WS2, 2D form by hybrid DFT (HSE06) -> computed largest Eg near the Fermi energy 2.402 eV, computed highest occupied to lowest unoccupied eigenvalue gap 2.402 eV
phenacite-type Ge3N4(0001) surface, 6.2 Å slab by HSE06@PBE -> valence band maximum below the vacuum level 7.04 eV
SrAl2Si2 in P-3m1, (11-20) surface, 4.2 Å film by DFT (PBEsol) -> mean nearest-neighbour distance 2.587 angstrom, film thickness measured between the outermost atomic centers 2.376 angstrom, shortest interatomic distance d_min 2.449 angstrom
Ba2ZrSnO6 in P4/mmm, vanadium incorporated on the tin sublattice, 1-in-4 replacement by DFT (PBE) -> computed largest Eg near the Fermi energy 1.591 eV, computed highest occupied to lowest unoccupied eigenvalue gap 0.390 eV; vs observed: undoped BaZr0.5Sn0.5O3 (alloy, Pm-3m): band gap = 4.2 eV (UV-vis diffuse reflectance at room temperature)